Hf3TaN2 [Cmcm, orthorhombic] by r2SCAN -> width of the hyperbolic range of photon energy 0.00 eV, chroma C* 6, lightness L* 71, redness a* 4, yellowness b* -5, least plasma energy over polarisations 3.28 eV
Cu5V2O10 [P-1, triclinic] by r2SCAN+U -> calculated band gap 1.73 eV; vs experiment: Cu5V2O10 (P21/c): band gap = 2.03 eV (film, spectroscopic ellipsometry)
Pr2Tb3Ga4 [Pnma, orthorhombic] by r2SCAN+rVV10 -> volume 25.9 Å³/atom
ZrMoN2 [P63/mmc] by r2SCAN -> bulk modulus 289 GPa
Ni7PdSi8 [P-1], (-111) surface, no spin by r2SCAN -> work function 4.60 eV
Mg2CdSe3 [Cc, monoclinic] by HSEsol -> volume 26.5 Å³/atom
Nb2B3 [Cmcm, orthorhombic] by r2SCAN -> bulk modulus 288 GPa
SrTm2O4 [Pnma, orthorhombic] by HSE06 (remark: 4f levels left out) -> calculated band gap 5.39 eV
Rb3MnO3 [P21/c] by r2SCAN -> bulk modulus 39 GPa
Cd3CoFe8O16 [P-4m2, tetragonal] by r2SCAN+U -> largest atomic moment 4.01 μB, magnetisation 0.00 T, lead of parallel spins over the best other order -35 meV per magnetic atom
ordered Ba0.5Sr0.5ZrO3 [Cmmm, orthorhombic] by r2SCAN -> shear modulus 96 GPa, Young's modulus 239 GPa
epsilon-In2S3 by HSE06 -> least vertical distance from the electrons' band to the next, near its edge, in HSE06, up to 5 eV 1.74 eV
NiGe(BO3)2 [R-3, rhombohedral] by Boltzmann equation in the hybrid HSE06 (remark: without scattering by spins) -> ratio of the best direction's lattice thermal conductivity to the worst's at 300 K by the Boltzmann equation in HSE06 1.39, lattice thermal conductivity in its worst direction at 300 K by the Boltzmann equation in HSE06 15.50 W/(m K), mean lattice thermal conductivity at 300 K by the Boltzmann equation in HSE06 19.55 W/(m K), mean lattice thermal conductivity in HSE06 at 300 K in grains of 20 nm 6.69 W/(m K)
Ca2Si5N8 [Cc, monoclinic] by MPB, on r2SCAN with the gap of HSE06 -> least pitch of two waveguides at 633 nm 1160 nm
Ca3TlN [Pm-3m, cubic] by r2SCAN -> density 4.75 g/cm³, energy above competing phases 26 meV/atom, cohesive energy 3.39 eV/atom, states at Fermi level 0.55 per eV per atom
Y4Ge3 [I-43d, cubic] by r2SCAN -> bulk modulus 71 GPa
MgFeTi(PO4)3 [R3c, rhombohedral] by Boltzmann equation in r2SCAN+U (remark: without scattering by spins) -> ratio of the best direction's lattice thermal conductivity to the worst's at 300 K by the Boltzmann equation in r2SCAN+U 1.10, lattice thermal conductivity in its worst direction at 300 K by the Boltzmann equation in r2SCAN+U 3.14 W/(m K), mean lattice thermal conductivity in r2SCAN+U at 300 K 3.36 W/(m K)
Li4BaPd2 [I4/mmm, tetragonal] by r2SCAN -> density 4.79 g/cm³, energy above competing phases 145 meV/atom, cohesive energy 2.55 eV/atom, states at Fermi level 0.46 per eV per atom
Er3Tl4 [R-3, rhombohedral] by r2SCAN -> phonon-limited resistivity at 300 K along the best direction in r2SCAN 85.67 μΩ cm, ratio of the highest to the lowest resistivity by direction in r2SCAN 1.39, phonon-limited resistivity at 77 K by Ziman's formula in r2SCAN 24.76 μΩ cm, rise of the phonon-limited resistivity with temperature at 300 K in r2SCAN 0.338 % per K, Drude lifetime of the electrons at 300 K in r2SCAN 4.5 fs, plasma energy in r2SCAN 3.22 eV
zircon-type LuVO4 [I41/amd, tetragonal] by r2SCANh, of the electrons alone, at long wavelengths -> birefringence 0.169, refractive index 1.984
CaGeN [P4/nmm], (110) surface by r2SCAN -> work function 2.89 eV
ordered Mg0.25Cd0.5Zn0.25Se [I-42m, tetragonal] by HSE06 -> calculated least direct gap 2.19 eV
NiO [Fm-3m, cubic] by r2SCAN+U, with HSE06's ε∞ -> highest vibration at Γ, with the longitudinal shift 593 cm⁻¹, largest principal refractive index 2.26
Ce4MgN5 [I4/m, tetragonal] by r2SCAN -> shear modulus 61 GPa, Young's modulus 155 GPa